Calculated properties

PET-MAD-S 1.6 (machine-learned potential) predicts that HfNb3N4 (space group R-3m) has a G_VRH of 89.67 GPa, an aggregate Young's modulus Y (VRH) of 239.9 GPa, an elastic stiffness coefficient c11 of 364.9 GPa, an elastic stiffness coefficient c12 of 153.8 GPa, an elastic stiffness coefficient c13 of 216.5 GPa and an elastic stiffness coefficient c33 of 311.5 GPa.
MACE-MPA-0 (machine-learned potential) gives the Ti-V-Nb-Co compound TiVNbCo9 (space group P4mm, No. 99) a G_VRH of 103.9 GPa, an aggregate Young's modulus Y (VRH) of 267.3 GPa, an elastic stiffness coefficient c11 of 302.5 GPa, an elastic stiffness coefficient c12 of 161.7 GPa, an elastic stiffness coefficient c13 of 165.0 GPa and an elastic stiffness coefficient c33 of 290.7 GPa.
SevenNet-0 (machine-learned potential) gives indium sodium oxide (InNa3O2) (space group Pmmm, No. 47) a G_VRH of 19.12 GPa, an aggregate Young's modulus Y (VRH) of 48.10 GPa, a frequency of the highest optical mode at Γ in the computed cell of 372.9 cm-1, a Poisson's ratio (Hill) of 0.258, a longitudinal acoustic velocity (polycrystalline average) of 4.181 km/s and a transverse sound velocity vt of the polycrystalline aggregate of 2.389 km/s.
MACE-MPA-0 (machine-learned potential) predicts that hafnium tungsten nitride (HfWN2) (space group P-6m2, No. 187) has a G_VRH of 94.33 GPa, an aggregate Young's modulus Y (VRH) of 242.9 GPa, an elastic stiffness coefficient c11 of 317.1 GPa, an elastic stiffness coefficient c12 of 117.7 GPa, an elastic stiffness coefficient c13 of 121.0 GPa and an elastic stiffness coefficient c33 of 364.0 GPa.
SCC-DFTB (tight binding) gives silicon-XII a G_VRH of 61.98 GPa, an aggregate Young's modulus Y (VRH) of 154.1 GPa, an energy relative to the diamond cubic phase of 227.3 meV/atom, a Poisson's ratio (Hill) of 0.243 and a theoretical Vickers hardness (Hv, empirical model) of 9.359 GPa. Experimentally, Si (Fd-3m) has a shear modulus of 65.97 GPa (298 K), a Young's modulus of 160 GPa (roughly) and a Poisson's ratio of 0.279. Experimentally, Si (cubic, Fd-3m) has a Knoop hardness of 11.28 GPa (298 K).
Stillinger-Weber (force field) predicts that Hg3SSeTe (space group Imm2, No. 44) has a G_VRH of 17.11 GPa, an aggregate Young's modulus Y (VRH) of 46.17 GPa, a Poisson's ratio (Hill) of 0.349, a longitudinal acoustic velocity (polycrystalline average) of 3.025 km/s, a transverse sound velocity vt of the polycrystalline aggregate of 1.455 km/s and a Debye temperature from elastic constants of 158.9 K.
MACE-MPA-0 (machine-learned potential) gives Sc2Hf3C4O (space group R3m, No. 160) a G_VRH of 136.9 GPa, an aggregate Young's modulus Y (VRH) of 335.9 GPa, an elastic stiffness coefficient c11 of 412.4 GPa, an elastic stiffness coefficient c12 of 113.7 GPa, an elastic stiffness coefficient c13 of 110.4 GPa and an elastic stiffness coefficient c33 of 355.3 GPa.
MACE-MPA-0 (machine-learned potential) predicts that the Fe-Pt-Ni compound Fe2PtNi5 (space group Cmmm, No. 65) has a G_VRH of 99.46 GPa and an aggregate Young's modulus Y (VRH) of 258.6 GPa.
MACE-MPA-0 (machine-learned potential) predicts that RbLaSi2O6 (space group P4/mmm, No. 123) has a G_VRH of 121.1 GPa, an aggregate Young's modulus Y (VRH) of 301.9 GPa, an elastic stiffness coefficient c11 of 277.1 GPa, an elastic stiffness coefficient c12 of 155.7 GPa, an elastic stiffness coefficient c13 of 160.5 GPa and an elastic stiffness coefficient c33 of 277.6 GPa.
SevenNet-l3i5 (machine-learned potential) predicts that cesium lanthanum chloride (CsLaCl4) (space group R-3m, No. 166) has a G_VRH of 6.85 GPa, an aggregate Young's modulus Y (VRH) of 18.36 GPa, an elastic stiffness coefficient c11 of 28.53 GPa, an elastic stiffness coefficient c12 of 19.87 GPa, an elastic stiffness coefficient c13 of 12.92 GPa and an elastic stiffness coefficient c33 of 25.30 GPa.
MACE-MPA-0 (machine-learned potential) gives ruthenium niobium nitride (RuNb2N3) (space group I4/mmm, No. 139) (remark: doubtful: it relaxed to a cell whose proportions differ from the given one's by over 8%) a G_VRH of 92.22 GPa, an aggregate Young's modulus Y (VRH) of 254.3 GPa, an elastic stiffness coefficient c11 of 494.6 GPa, an elastic stiffness coefficient c12 of 271.9 GPa, an elastic stiffness coefficient c13 of 255.7 GPa and an elastic stiffness coefficient c33 of 606.0 GPa.
PET-MAD-S 1.6 (machine-learned potential) predicts that Rb5Cl4I (space group P4/mmm, No. 123) has a G_VRH of 6.86 GPa, an aggregate Young's modulus Y (VRH) of 17.52 GPa, an elastic stiffness coefficient c11 of 23.19 GPa, an elastic stiffness coefficient c12 of 8.25 GPa, an elastic stiffness coefficient c13 of 4.95 GPa and an elastic stiffness coefficient c33 of 35.59 GPa.
MACE-MPA-0 (machine-learned potential) predicts that Li3In (space group Fm-3m) has a G_VRH of 15.78 GPa, an aggregate Young's modulus Y (VRH) of 38.63 GPa, an elastic stiffness coefficient c11 of 32.75 GPa, an elastic stiffness coefficient c12 of 18.64 GPa, an elastic stiffness coefficient c44 of 26.81 GPa and a Poisson's ratio (Hill) of 0.224.
PBE predicts that InGa2PAs2 (space group P3m1) has a G_VRH of 35.43 GPa, an aggregate Young's modulus Y (VRH) of 88.52 GPa, an elastic stiffness coefficient c11 of 109.2 GPa, an elastic stiffness coefficient c12 of 34.31 GPa, an elastic stiffness coefficient c13 of 29.33 GPa and an elastic stiffness coefficient c33 of 125.4 GPa.
r²SCAN gives Mg3SSe2 (space group I-4m2, No. 119) a G_VRH of 18.93 GPa, an aggregate Young's modulus Y (VRH) of 50.82 GPa, an elastic stiffness coefficient c11 of 85.77 GPa, an elastic stiffness coefficient c12 of 29.22 GPa and an elastic stiffness coefficient c13 of 46.67 GPa.
SevenNet-0 (machine-learned potential) predicts that calcium titanium niobium oxide (Ca2TiNbO6) (space group P4/mmm, No. 123) has a G_VRH of 71.18 GPa, an aggregate Young's modulus Y (VRH) of 187.6 GPa, an elastic stiffness coefficient c11 of 262.0 GPa, an elastic stiffness coefficient c12 of 150.5 GPa, an elastic stiffness coefficient c13 of 102.0 GPa and an elastic stiffness coefficient c33 of 313.6 GPa.
PET-OMat-S (machine-learned potential) gives HgTe (space group P3221) a G_VRH of 8.29 GPa, an aggregate Young's modulus Y (VRH) of 20.07 GPa, an elastic stiffness coefficient c11 of 20.46 GPa, an elastic stiffness coefficient c12 of 2.24 GPa, an elastic stiffness coefficient c13 of 8.48 GPa and an elastic stiffness coefficient c33 of 29.19 GPa. Experiment gives HgTe (F-43m) a shear modulus of 14.6 GPa (290 K, Hill average from single-crystal stiffnesses) and a Young's modulus of 39.4 GPa (290 K, Hill average from single-crystal stiffnesses).
MACE-MPA-0 (machine-learned potential) predicts that TaWCo6 (space group Fm-3m) has a G_VRH of 128.1 GPa, an aggregate Young's modulus Y (VRH) of 325.6 GPa, an elastic stiffness coefficient c11 of 366.0 GPa, an elastic stiffness coefficient c12 of 172.5 GPa, an elastic stiffness coefficient c44 of 154.6 GPa and a Poisson's ratio (Hill) of 0.271.
PET-OMat-S (machine-learned potential) gives Ti3CoSi3Ge (space group Pm, No. 6) a G_VRH of 61.19 GPa and an aggregate Young's modulus Y (VRH) of 160.2 GPa.
PET-OMat-S (machine-learned potential) gives Co3NiAl4 (space group R3) a G_VRH of 68.54 GPa, an aggregate Young's modulus Y (VRH) of 179.3 GPa, an elastic stiffness coefficient c11 of 241.3 GPa, an elastic stiffness coefficient c12 of 112.7 GPa, an elastic stiffness coefficient c13 of 110.9 GPa and an elastic stiffness coefficient c33 of 249.8 GPa.
PET-MAD-S 1.6 (machine-learned potential) predicts that Al2NP (space group R3m, No. 160) has a G_VRH of 67.80 GPa, an aggregate Young's modulus Y (VRH) of 171.5 GPa, an elastic stiffness coefficient c11 of 206.0 GPa, an elastic stiffness coefficient c12 of 60.29 GPa, an elastic stiffness coefficient c13 of 71.42 GPa and an elastic stiffness coefficient c33 of 293.2 GPa.
PBEsol predicts that ZrSiN2O (space group Cc, No. 9) has a G_VRH of 47.61 GPa, an aggregate Young's modulus Y (VRH) of 127.2 GPa, a Poisson's ratio (Hill) of 0.336, a longitudinal acoustic velocity (polycrystalline average) of 7.385 km/s and a transverse sound velocity vt of the polycrystalline aggregate of 3.667 km/s.
SevenNet-l3i5 (machine-learned potential) predicts that In2PSb (space group R3m, No. 160) has a G_VRH of 18.90 GPa, an aggregate Young's modulus Y (VRH) of 49.48 GPa, an elastic stiffness coefficient c11 of 68.26 GPa, an elastic stiffness coefficient c12 of 29.95 GPa, an elastic stiffness coefficient c13 of 27.98 GPa and an elastic stiffness coefficient c33 of 80.48 GPa.
SevenNet-l3i5 (machine-learned potential) gives yttrium gallium oxide (YGaO3) (space group P6_3cm, No. 185) (at the lattice parameters of ScGaO3) a G_VRH of 66.55 GPa, an aggregate Young's modulus Y (VRH) of 183.1 GPa, an elastic stiffness coefficient c11 of 289.1 GPa, an elastic stiffness coefficient c12 of 203.6 GPa, an elastic stiffness coefficient c13 of 208.7 GPa and an elastic stiffness coefficient c33 of 435.2 GPa.
PET-OMat-S (machine-learned potential) gives sodium iron palladium oxide (Na3Fe3PdO8) (space group R-3m, No. 166) (remark: not the ground state) a G_VRH of 52.01 GPa, an aggregate Young's modulus Y (VRH) of 131.6 GPa, an elastic stiffness coefficient c11 of 217.3 GPa, an elastic stiffness coefficient c12 of 68.06 GPa, an elastic stiffness coefficient c13 of 40.60 GPa and an elastic stiffness coefficient c33 of 137.0 GPa.
MACE-MPA-0 (machine-learned potential) gives hafnium niobium titanium oxide (HfNb2TiO8) (space group Cmm2, No. 35) a G_VRH of 73.77 GPa and an aggregate Young's modulus Y (VRH) of 196.6 GPa.
MACE-MPA-0 (machine-learned potential) predicts that Cs2HfI6 (space group Fm-3m) has a G_VRH of 3.19 GPa, an aggregate Young's modulus Y (VRH) of 8.19 GPa, an elastic stiffness coefficient c11 of 8.84 GPa, an elastic stiffness coefficient c12 of 5.06 GPa and an elastic stiffness coefficient c44 of 4.53 GPa.
MACE-MPA-0 (machine-learned potential) predicts that TiSiC2 (space group P3m1, No. 156) has a G_VRH of 73.08 GPa, an aggregate Young's modulus Y (VRH) of 191.9 GPa, an elastic stiffness coefficient c11 of 297.9 GPa, an elastic stiffness coefficient c12 of 131.0 GPa, an elastic stiffness coefficient c13 of 92.62 GPa and an elastic stiffness coefficient c33 of 313.1 GPa.
PBEsol gives WZ indium(III) phosphide a G_VRH of 32.20 GPa, an aggregate Young's modulus Y (VRH) of 83.40 GPa, an elastic stiffness coefficient c11 of 114.3 GPa, an elastic stiffness coefficient c12 of 49.83 GPa and an elastic stiffness coefficient c13 of 37.46 GPa. Measurements on InP (F-43m) find a shear modulus of 33 GPa and a Young's modulus of 95 GPa (polycrystal).
PET-OMat-S (machine-learned potential) gives the Fe-Pd compound FePd3 (space group Pmmm, No. 47) a G_VRH of 54.54 GPa, an aggregate Young's modulus Y (VRH) of 143.9 GPa, a Poisson's ratio (Hill) of 0.320, a longitudinal acoustic velocity (polycrystalline average) of 4.400 km/s, a transverse sound velocity vt of the polycrystalline aggregate of 2.265 km/s and a Debye temperature from elastic constants of 308.6 K.
PET-MAD-S 1.6 (machine-learned potential) predicts that scandium indium nitride (ScInN2) (space group R-3m, No. 166) has a G_VRH of 124.9 GPa, an aggregate Young's modulus Y (VRH) of 309.8 GPa, an elastic stiffness coefficient c11 of 389.1 GPa, an elastic stiffness coefficient c12 of 112.8 GPa, an elastic stiffness coefficient c13 of 97.95 GPa and an elastic stiffness coefficient c33 of 392.7 GPa.
PET-MAD-S 1.6 (machine-learned potential) predicts that Li3AgB4C4 (space group P2/m, No. 10) has a G_VRH of 64.95 GPa, an aggregate Young's modulus Y (VRH) of 170.2 GPa, a Poisson's ratio (Hill) of 0.310, a longitudinal acoustic velocity (polycrystalline average) of 8.045 km/s, a transverse sound velocity vt of the polycrystalline aggregate of 4.222 km/s and a Debye temperature from elastic constants of 692.8 K.